{"compound": "MgRhCu₂", "space_group": "P4/mmm", "method": "DFT (r2SCAN)", "lattice parameter a [Å]": 3.700, "unit-cell parameter c [Å]": 3.865, "density ρ [g/cc]": 7.981, "mean distance to the closest neighbouring atom [Å]": 2.616, "average distance from Rh to its 12 nearest neighbors [Å]": 2.656}
{"compound": "SrCuSeF", "space_group": "P4/nmm", "system": "+2% [110] uniaxial strain", "method": "hybrid DFT (HSE06)", "lattice parameter a [Å]": 4.096, "unit-cell parameter c [Å]": 8.837, "density ρ [g/cc]": 5.583, "mean distance to the closest neighbouring atom [Å]": 2.510, "shortest F nearest-neighbour distance [Å]": 2.486, "maximum first-shell F–neighbour separation r_max [Å]": 2.486, "observed": "unstrained SrCuSeF (P4/nmm): a = 4.063, c = 8.842 Å (diffraction)"}
{"compound": "SnSi₃O₈", "space_group": "P2/m", "method": "DFT (r2SCAN)", "lattice parameter a [Å]": 4.302, "lattice constant b [Å]": 2.809, "unit-cell parameter c [Å]": 8.747, "density ρ [g/cc]": 5.200, "mean distance to the closest neighbouring atom [Å]": 1.806, "interaxial angle β in the conventional cell [degrees]": 90.32}
{"compound": "InGa₂AlSb₄", "space_group": "Amm2", "method": "DFT (r2SCAN)", "lattice parameter a [Å]": 4.420, "lattice constant b [Å]": 8.835, "unit-cell parameter c [Å]": 12.51, "density ρ [g/cc]": 5.222, "mean distance to the closest neighbouring atom [Å]": 2.682, "shortest Al nearest-neighbour distance [Å]": 2.684}